Computed values

formula, space group, system, functional, V/N [Å3/atom], experimental value
Hf2InN, R-3m, -, r2SCAN+SOC, 17, -
orthorhombic BaSBr, "Immm, No. 71", -, r2SCAN, 36, -
tetragonal TiNbAu, "P4/nmm, No. 129", -, HSE06, 17, -
orthorhombic Zr4PtZn, "Cmmm, No. 65", -, HSE06, 20, -
tetragonal Cs2PbBr3I, "I4mm, No. 107", -, PET-OMAD-S (machine-learned potential), 45, -
Pd3Zn, Pm-3m, +1.5% biaxial strain in the (001) plane, PET-OMAD-S (machine-learned potential), 14, -
orthorhombic Na3InP2, "Ibam, No. 72", -, WC, 25, Na3InP2 (P21/c): volume 22.15 Å³/atom (diffraction)
rhombohedral AuF3 (gold trifluoride), "R-3m, No. 166", -, r2SCAN, 18, -
orthorhombic CuSbTe, "Pmn21, No. 31", -, AM05, 23, -
hexagonal SrAuSb, "P-6m2, No. 187", +0.8% [11-20] uniaxial strain, r2SCAN, 28, unstrained SrAuSb (P63/mmc): volume 27.40 Å³/atom (diffraction)
monoclinic ordered YHf0.25Zr0.75Sb, "C2/m, No. 12", -, GAM, 25, -
orthorhombic KZrF5, "Immm, No. 71", -, LDA, 19, "KZrF5 (P-1): volume 13.64 Å³/atom (293 K, diffraction)"
Pd3SnSe5, R3, -, HSE06, 20, -
cubic IrPtGe, "F-43m, No. 216", -, LDA, 16, -
WMo5, P-3m1, -, AM05, 15, -
Pd3Zn2Al, Cmmm, -, PET-OMat-S (machine-learned potential), 15, -